{"formula": "trigonal BaMnWO6", "sg": "P312", "case": "under uniaxial strain of -1% in the [11-20] direction", "xc": "WC", "largest single-site spin moment (m_max) [μB]": 2.633}
{"formula": "CrTiSi3C5", "sg": "P3m1", "case": "-0.5% biaxial strain in the (0001) plane", "xc": "DFT (LDA)", "largest single-site spin moment (m_max) [μB]": 1.770, "total energy per atom referenced to zero strain [meV/atom]": 0.801, "mean in-plane stress σ∥ (positive = tensile) [GPa]": -2.299}
{"formula": "GdScO3", "sg": "Pnma", "case": "+1% uniaxial strain along [100]", "xc": "TASK", "largest single-site spin moment (m_max) [μB]": 6.751}
{"formula": "thortveitite-type cobalt pyrophosphate", "xc": "r2SCAN+rVV10", "largest single-site spin moment (m_max) [μB]": 2.678}
{"formula": "tetragonal Sc3CoIn2", "sg": "P4/mmm", "case": "-2.4% isotropic strain within the (110) plane", "xc": "DFT (LDA)", "largest single-site spin moment (m_max) [μB]": 0.000}
{"formula": "trigonal NbReSSe3", "sg": "P3m1", "xc": "HSE06+D3(BJ)", "largest single-site spin moment (m_max) [μB]": 0.586}
{"formula": "trigonal nickel perrhenate (NiRe2O8)", "sg": "P-3m1", "case": "(0001) biaxial strain, ε∥ = +3%, ε⊥ = 0", "xc": "rVV10", "largest single-site spin moment (m_max) [μB]": 1.646, "total energy per atom referenced to zero strain [meV/atom]": 10.68, "mean in-plane stress σ∥ (positive = tensile) [GPa]": 3.407}
{"formula": "tetragonal Fr2RhF5", "sg": "P4/mmm", "xc": "r2SCAN-L", "largest single-site spin moment (m_max) [μB]": 0.000}
{"formula": "rhombohedral Ba2LaRuO6", "sg": "R-3", "case": "+1.5% isotropic strain within the (0001) plane", "xc": "hybrid DFT (HSE06)", "remark": "not the ground state", "largest single-site spin moment (m_max) [μB]": 1.895, "total energy per atom referenced to zero strain [meV/atom]": 4.224, "mean in-plane stress σ∥ (positive = tensile) [GPa]": 2.937, "experiment": "unstrained Ba2LaRuO6 (P-1): ordered moment = 1.96 μB (powder, for Ru, neutron diffraction)"}
{"formula": "NbPd2Cu", "sg": "P4/mmm", "xc": "PBEsol+SOC", "remark": "doubtful: a missing or small moment may come from starting with too little spin, or none", "largest single-site spin moment (m_max) [μB]": 0.001}
{"formula": "Mn3HgTe4", "sg": "R3m", "xc": "hybrid DFT (HSE06)", "remark": "not the ground state", "largest single-site spin moment (m_max) [μB]": 4.707}
{"formula": "monoclinic MoTeS4", "sg": "P2/m", "case": "+2% isotropic strain within the (100) plane", "xc": "HSEsol", "largest single-site spin moment (m_max) [μB]": 1.870}
{"formula": "hexagonal VMoSe4", "sg": "P-6m2", "xc": "DFT (LDA)", "largest single-site spin moment (m_max) [μB]": 0.000}
{"formula": "monoclinic Sr2MnZnO2Se2", "sg": "Cm", "xc": "r2SCAN+rVV10", "largest single-site spin moment (m_max) [μB]": 3.900}
{"formula": "tetragonal Rb2CuF5", "sg": "P4/mmm", "xc": "MGGAC", "remark": "not the ground state", "largest single-site spin moment (m_max) [μB]": 1.246}
{"formula": "monoclinic OsHBr6", "sg": "C2/m", "xc": "HSE06+D3(BJ)", "largest single-site spin moment (m_max) [μB]": 1.993}
{"formula": "rhombohedral AuCrSe2", "sg": "R3m", "xc": "DFT-PBEsol", "largest single-site spin moment (m_max) [μB]": 2.872}
{"formula": "orthorhombic BaNi3O4", "sg": "Cmmm", "case": "constrained to the BaCu3O4 lattice", "xc": "DFT (r2SCAN)", "largest single-site spin moment (m_max) [μB]": 1.222}
{"formula": "hexagonal vanadium disulfide (VS2)", "sg": "P63/mmc", "case": "constrained to the NbS2 lattice", "xc": "DFT (LDA)", "largest single-site spin moment (m_max) [μB]": 0.422}
{"formula": "tetragonal NaTbO2", "sg": "I41/amd", "case": "+1% isotropic strain within the (001) plane", "xc": "HISS", "largest single-site spin moment (m_max) [μB]": 5.906, "total energy per atom referenced to zero strain [meV/atom]": 2.088, "mean in-plane stress σ∥ (positive = tensile) [GPa]": 2.384}
{"formula": "monoclinic SrTiF5", "sg": "C2/c", "case": "at p = 1.5 GPa", "xc": "hybrid DFT (HSE06)", "largest single-site spin moment (m_max) [μB]": 0.761}
{"formula": "PbMnBr2I2", "sg": "C2/m", "xc": "LDA+U", "largest single-site spin moment (m_max) [μB]": 4.537}
{"formula": "orthorhombic CrGaS3", "sg": "Cmc21", "xc": "optB88-vdW+U", "largest single-site spin moment (m_max) [μB]": 3.074}
{"formula": "triclinic Co3Nb2O8", "sg": "P-1", "xc": "BEEF-vdW", "largest single-site spin moment (m_max) [μB]": 2.574}